Calculated properties

Task: estimate the DFT (PBEsol) result for neutral Ge on the Mo site (next to 3 Ge and 7 Si) in W2Mo2Ge3Si5 [Pm] (calculated in a cell of 24 atoms).
Answer: D(E) averaged from about 0.4 eV below to about 0.4 eV above E_F 0.312 states/eV per atom

Task: estimate the EAM (force field) result for Cu2ZrPd [P4/mmm].
Answer: V/N 14.9 Å3/atom

Q: What does PET-MAD-S 1.6 (machine-learned potential) give for Zr5AlSn3 [P63/mcm]?
A: The V/N is 21.5 Å3/atom.
Measurements on it find a volume of 21.16 Å³/atom (diffraction).

Task: estimate the r2SCAN meta-GGA result for a neutral Zr vacancy in ZrTa4C5 [R-3m] (calculated in a cell of 40 atoms).
Answer: average outward relaxation of the first-neighbor shell around the defect 0.063 Å and max. displacement of host atoms 0.088 Å

Q: What does r2SCAN meta-GGA give for YLuB4C4 [P4/m]?
A: The D(E) averaged from about 0.4 eV below to about 0.4 eV above E_F is 0.161 states/eV per atom, the VRH shear modulus G is 130.1 GPa, the aggregate Young's modulus Y (VRH) is 317.0 GPa, the enthalpy of mixing ΔH_mix from the P4/mbm end members YB2C2 and LuB2C2 is 2.530 meV atom⁻¹, the Voigt-Reuss-Hill Poisson ratio ν_VRH is 0.218 and the polycrystalline longitudinal sound velocity is 7.806 km/s.

Q: What does DFT (PBE) give for the (100) surface of NbW [Cmmm] (8.0 Å film)?
A: The D(E) averaged from about 0.2 eV below to about 0.2 eV above E_F is 0.981 states/eV per atom.

Task: estimate the MS2 result for fluorite-type PtSn2(111) surface [Fm-3m] (15.1 Å thin film).
Answer: D(E) averaged from about 0.2 eV below to about 0.2 eV above E_F 0.464 states/eV per atom

Q: What does DFT (PBE) give for Br substituting for I (8-fold site) in Li4PbSe2I2 [P4/mmm] (1 in 8)?
A: The a is 4.703 Å, the lattice parameter c is 11.37 Å, the doped-site bond distance d_avg, averaged over the 8 nearest neighbours is 2.949 Å and the relative change in mean atomic volume is -1.271 %.

Q: What does PET-OMat-S (machine-learned potential) give for IrPtCoAl3(110) surface [P4mm] (8.1 Å thin film)?
A: The specific surface energy is 1.67 J m⁻².

Q: What does MS2 give for CsK(110) surface [P4/mmm] (12.2 Å thin film) (remark: doubtful)?
A: The D(E) averaged from about 0.2 eV below to about 0.2 eV above E_F is 0.919 states/eV per atom.

Q: What does PBEsol+D3(BJ) give for a neutral H interstitial in In2Ga2PAs3 [R3m] (32-atom cell, from the pure elements) (remark: doubtful: it includes the strain energy of another functional's geometry)?
A: The E_form is 1.37 eV.

Task: estimate the PBE0 result for thortveitite-type Cd2V2O7(110) surface (16.6 Å thin film).
Answer: calculated E_g (direct) 4.969 eV

Q: What does r2SCAN meta-GGA give for Cs2NaCoF6 [R-3m]?
A: The V/N is 16.9 Å3/atom.

Q: What does r2SCAN meta-GGA give for AlB2-type HfB2?
A: The a is 3.134 Å and the lattice parameter c is 3.478 Å.
Measurements on it find a = 3.142, c = 3.477 Å (powder, 300 K, X-ray diffraction).

Q: What does DFT-LDA give for HfZrN2 [P-6m2]?
A: The lowest Γ-point phonon frequency excluding acoustic modes (imaginary reported as negative) is 167.7 cm-1.

Q: What does DFT (PBE) give for the (010) surface of ZrSn2 [Fddd] (7.3 Å film)?
A: The specific surface energy is 1.00 J m⁻².

Task: estimate the PET-MAD-S 1.6 (machine-learned potential) result for CsK4(010) surface [C2/m] (14.7 Å thin film).
Answer: specific surface energy 0.10 J m⁻²

Task: estimate the DFT (PBEsol) result for Sn3GeO8 [I-42m].
Answer: V/N 10.9 Å3/atom

Task: estimate the HSE06@PBE result for wurtzite MgO(11-20) surface (5.0 Å thin film).
Answer: CBM depth below vacuum 2.35 eV
When MgO (rocksalt, Fm-3m) is measured, the electron affinity is 0.85 eV (300 K).

Q: What does SCAN give for Ta3NbO10 [Amm2] (remark: doubtful: it includes the strain energy of another functional's geometry)?
A: The enthalpy of formation is -2.97 eV atom⁻¹.

Task: estimate the DFT (PBEsol) result for theta-Al2O3(001) surface (16.4 Å thin film).
Answer: ionization potential 6.65 eV

Q: What does AM05 give for Li4BaP2 [I41/amd]?
A: The hole effective mass m_h* harmonically averaged over directions is 2.745 m_e.

Task: estimate the r²SCAN+D3(BJ) result for Pb at the Ga position in InGaS2 [P63mc] (12.5% Pb-doped).
Answer: a 3.757 Å, lattice parameter c 16.05 Å, doped-site bond distance d_avg, averaged over the 4 nearest neighbours 2.742 Å and relative change in mean atomic volume 2.913 %

Q: What does DFT (PBEsol) give for the (100) surface of PtCu2 [P21/m] (8.9 Å film)?
A: The electron work function is 5.32 eV.

Task: estimate the DFT (PBE) result for Ga2AlInO6 [R3].
Answer: enthalpy of formation -2.01 eV atom⁻¹

Task: estimate the HSE06@PBE result for a neutral P-on-As antisite (site 3 of 3) in Ga4As3P [Cm] (32-atom cell).
Answer: calculated largest gap near E_F 1.546 eV and calculated energy of the lowest unoccupied state relative to the highest occupied state 1.546 eV
Experimentally, Ga4As3P (alloy, F-43m) has a band gap of 1.72 eV (film, photoluminescence).

Q: What does DFT (PBE) give for F at the O position in rutile SnO2 (6.25% F doping, +3% biaxial strain in the (001) plane)?
A: The a is 4.965 Å, the lattice parameter c is 3.242 Å, the doped-site bond distance d_avg, averaged over the 3 nearest neighbours is 2.273 Å and the relative change in mean atomic volume is 1.683 %.

Q: What does HSE06@PBE give for a neutral S vacancy (site 1 of 3) in Al2S3 [Cc] (calculated in a cell of 30 atoms)?
A: The calculated largest gap near E_F is 3.838 eV and the calculated energy of the lowest unoccupied state relative to the highest occupied state is 3.838 eV.
When undoped Al2S3 (wurtzite) is measured, the band gap is 4.1 eV (298 K).

Q: What does r2SCAN meta-GGA give for a neutral In vacancy (next to 4 Sb) in InAlSbAs [P3m1] (36-atom cell) (remark: doubtful)?
A: The total magnetic moment per cell is 0.117 Bohr magnetons and the maximum local spin moment is 0.013 Bohr magnetons.

Q: What does DFT-LDA give for Zn2SSe(010) surface [Cm] (9.7 Å thin film)?
A: The CBM depth below vacuum is 3.55 eV.

Q: What does MACE-MPA-0 (machine-learned potential) give for neutral In on the As site in In2BP2As [I-4m2] (30 atoms per supercell, pure elements as reference)?
A: The E_form is 0.83 eV.

Task: estimate the DFT-LDA result for dhcp Al [P63/mmc].
Answer: D(E) averaged from about 0.2 eV below to about 0.2 eV above E_F 0.405 states/eV per atom and Fermi-surface average of v_F 12.70 10⁵ m/s